Computed values

Ni3VTe4 (space group P-43m)
functional: r2SCAN meta-GGA
magnetic moment: 0.3 μ_B/atom

Co<sub>4</sub>Sb<sub>2</sub>O<sub>7</sub> (space group R3m, no. 160)
functional: r2SCAN+U
largest atomic magnetic moment: 2.54 Bohr magnetons
volume magnetization μ<sub>0M</sub>: 0.00 T
ferromagnetic stabilization energy relative to the lowest competing magnetic order: -50 meV per magnetic atom

1T-CrTe2 (space group P-3m1)
functional: r2SCAN+rVV10
formation enthalpy: -0.4 eV per atom

WSe<sub>2</sub> (space group P3m1, no. 156)
functional: GGA-PBE
D<sub>calc</sub>: 7.61 g/cm3
signed distance to the hull of all other phases (positive above): 145 meV atom⁻¹
cohesive energy: 4.96 eV per atom
total DOS at the Fermi energy: 0.04 per eV per atom
measured: WSe2 (2H, P63/mmc): density = 9.4 g/cm³; WSe2 (P63/mmc): cohesive energy = 5.13 eV per atom (heats of formation)

FeNiSn (space group F-43m)
functional: r2SCAN meta-GGA
formation enthalpy: 0.0 eV per atom

WOF<sub>3</sub> (space group P4<sub>2</sub>/mnm, no. 136)
functional: r2SCAN+rVV10
theoretical band-gap energy: 0.2 eV

CsTlI2 (space group P4/mmm)
functional: GGA-PBE
formation enthalpy: -1.1 eV per atom

LiSr4As2Te (space group I4/mcm)
functional: GGA-PBE
D<sub>calc</sub>: 4.04 g/cm3
signed distance to the hull of all other phases (positive above): 136 meV atom⁻¹
cohesive energy: 3.09 eV per atom
total DOS at the Fermi energy: 0.11 per eV per atom

MnFeO2(OH)2 (space group Fdd2)
functional: r2SCAN meta-GGA
D<sub>calc</sub>: 4.44 g/cm3
cohesive energy: 4.54 eV per atom

Li4Ni3F12 (space group P-1)
functional: r2SCAN+U
magnetic moment: 0.0 μ_B/atom

TlNO3 (space group R3m)
functional: HSE06 hybrid DFT
volume per atom: 19 A^3/atom
measured: TlNO3 (Pnma): volume = 15.61 Å³/atom (300 K, diffraction)

CaLuScO<sub>4</sub> (space group Cmc2<sub>1</sub>, no. 36)
functional: GGA-PBEsol
formation enthalpy: -3.4 eV per atom